According to PBEsol, monoclinic PdTcO4 in P2_1/c (-1.5% (001) biaxial strain) has a mean density of states in a window of roughly ±0.4 eV centred on EF of 0.527 states/eV per atom, an elastic strain energy of 4.376 meV/atom and an average in-plane stress (σxx + σyy)/2 (tensile > 0) of -4.076 GPa.
At the v2-sregTM level, tetragonal Cu2ScO4 in I4_1/a shows a mean density of states in a window of roughly ±0.4 eV centred on EF of 0.286 states/eV per atom, a spin polarization near EF of 72.75 % and a largest atomic spin magnetic moment of 0.306 μ_B.
At the HISS+SOC level, Ta4Se3S5 in Cm (Cm order with 50% unlike pairs) shows a mean density of states in a window of roughly ±0.4 eV centred on EF of 0.362 states/eV per atom.
According to HSE06, Ti2FeIr2PdZnGa in I212121 has a mean density of states in a window of roughly ±0.4 eV centred on EF of 0.323 states/eV per atom, a spin polarization near EF of 11.23 % and a largest atomic spin magnetic moment of 2.639 μ_B.
At the BEEF-vdW level, orthorhombic ReTiV2S8 in Pmm2 (57% unlike-species pairs, Pmm2 ordering) shows a mean density of states in a window of roughly ±0.4 eV centred on EF of 0.266 states/eV per atom, a spin polarization near EF of 37.12 % and a largest atomic spin magnetic moment of 0.826 μ_B.
At the rVV10 level, monoclinic Mo3Nb2Se10 in Cm (remark: doubtful: the average over energy may be far from the value at the Fermi level itself, and can even change the other way) shows a mean density of states in a window of roughly ±0.4 eV centred on EF of 0.353 states/eV per atom.
At the r2SCAN+D3(BJ)-ATM level, triclinic Ti4Se6TeS in P1 shows a mean density of states in a window of roughly ±0.4 eV centred on EF of 0.293 states/eV per atom.
At the HISS level, Ca3LaRh4Sn8 in Cm shows a mean density of states in a window of roughly ±0.4 eV centred on EF of 0.277 states/eV per atom.
According to SOGGA, monoclinic WTa3B4 in Pm has a mean density of states in a window of roughly ±0.4 eV centred on EF of 0.278 states/eV per atom.
At the LDA level, tetragonal Al2CuNiIr2 in P4mm (uniaxial strain ε = -2.4% along [110]) shows a mean density of states in a window of roughly ±0.4 eV centred on EF of 0.547 states/eV per atom.
At the LDA level, tetragonal SnWSr4O8 in P4/mmm (under uniaxial strain of +4.5% in the [100] direction, other dimensions fixed) shows a mean density of states in a window of roughly ±0.4 eV centred on EF of 0.242 states/eV per atom.
According to r2SCAN, monoclinic PdZr3Si3 in C2/m (+3% (001) biaxial strain) has a mean density of states in a window of roughly ±0.4 eV centred on EF of 0.435 states/eV per atom, an elastic strain energy of 26.76 meV/atom and an average in-plane stress (σxx + σyy)/2 (tensile > 0) of 7.891 GPa.
According to PBEsol, rhombohedral RuFeCa3O8 in R3m (constrained to the Ba3FeRuO8 lattice) has a mean density of states in a window of roughly ±0.4 eV centred on EF of 0.403 states/eV per atom, a spin polarization near EF of 16.32 % and a largest atomic spin magnetic moment of 2.934 μ_B.
At the HSE12 level, Hf3TiRh4Si4 in P-1 shows a mean density of states in a window of roughly ±0.4 eV centred on EF of 0.444 states/eV per atom.
At the AM05 level, tetragonal WTi in P4/mmm shows a mean density of states in a window of roughly ±0.4 eV centred on EF of 1.514 states/eV per atom.
According to r2SCAN, cubic In2PdRh in Pm-3m has a mean density of states in a window of roughly ±0.4 eV centred on EF of 0.477 states/eV per atom.
According to BEEF-vdW, monoclinic Ge6Si5C3 in Cm (under an applied pressure of 8 GPa) has a mean density of states in a window of roughly ±0.4 eV centred on EF of 0.067 states/eV per atom.
According to LDA, monoclinic WNb3Te2S2Se4 in Pm has a mean density of states in a window of roughly ±0.4 eV centred on EF of 0.650 states/eV per atom.
According to MGGAC, Ta2HfGe3C6 in P3m1 has a mean density of states in a window of roughly ±0.4 eV centred on EF of 0.284 states/eV per atom.
According to r2SCAN+D3(BJ), trigonal VSe2 in P-3m1 (FM) has a mean density of states in a window of roughly ±0.4 eV centred on EF of 0.585 states/eV per atom, a spin polarization near EF of 77.99 % and a largest atomic spin magnetic moment of 1.318 μ_B.
At the BEEF-vdW level, orthorhombic Sn3Nb2Ge in Fdd2 shows a mean density of states in a window of roughly ±0.4 eV centred on EF of 0.533 states/eV per atom.
At the LDA level, orthorhombic Sn2Si4C3Ge3 in Pmm2 (+2% (010) biaxial strain) shows a mean density of states in a window of roughly ±0.4 eV centred on EF of 0.045 states/eV per atom.
According to r2SCAN, hexagonal BiIn2Ni3 in P6/mmm (67% unlike-species pairs, P6/mmm ordering) (remark: doubtful: a label or description may not fit the structure that was computed) has a mean density of states in a window of roughly ±0.4 eV centred on EF of 0.644 states/eV per atom and an energy difference ΔE with respect to the P-6m2 ordered configuration of 28.32 meV/atom.
At the PBEsol level, cubic Mg7Pd3 in Im-3m (constrained to the Pd3In7 lattice) (remark: doubtful) shows a mean density of states in a window of roughly ±0.4 eV centred on EF of 0.391 states/eV per atom.
At the PBEsol+SOC level, tetragonal Rh2USi2 in I4/mmm (+1.2% (110) biaxial strain) shows a mean density of states in a window of roughly ±0.4 eV centred on EF of 1.331 states/eV per atom, a largest atomic spin magnetic moment of 1.311 μ_B and a maximum absolute site-resolved orbital moment m_orb of 1.837 μ_B. Experiment gives Rh2USi2 (I4/mmm) an ordered moment of 1.96 μB (for U, at 4.2 K, by neutron diffraction, on a polycrystal).
At the vdW-DF2 level, rhombohedral Cu3SrBa2As3 in R32 (uniaxial strain ε = -0.5% along [11-20]) shows a mean density of states in a window of roughly ±0.4 eV centred on EF of 0.284 states/eV per atom.
At the PBEsol level, tetragonal Mo3NbTa2 in I4/mmm (56% unlike-species pairs, I4/mmm ordering) shows a mean density of states in a window of roughly ±0.4 eV centred on EF of 0.729 states/eV per atom and an energy difference ΔE with respect to the P4/mmm ordered configuration of 0.615 meV/atom.
According to PBEsol, MgCu2ZnO4 in Pmm2 (Pmm2 order with 100% unlike pairs) has a mean density of states in a window of roughly ±0.4 eV centred on EF of 0.317 states/eV per atom.
At the r2SCAN level, TaSiC2 in P3m1 (-0.8% biaxial strain in the (0001) plane) shows a mean density of states in a window of roughly ±0.4 eV centred on EF of 0.306 states/eV per atom, an elastic strain energy of 2.250 meV/atom and an average in-plane stress (σxx + σyy)/2 (tensile > 0) of -3.617 GPa.
At the r2SCAN level, Pd5P in Cmme shows a mean density of states in a window of roughly ±0.4 eV centred on EF of 0.805 states/eV per atom.
At the MVS level, Sc3CoAg2 in Cmmm shows a mean density of states in a window of roughly ±0.4 eV centred on EF of 0.726 states/eV per atom.
At the rVV10 level, Mo2Re2S5TeSe2 in Pm (+1.5% uniaxial strain along [100]) shows a mean density of states in a window of roughly ±0.4 eV centred on EF of 0.464 states/eV per atom, an elastic strain energy of 1.601 meV/atom and a uniaxial stress (tension positive) of 1.624 GPa.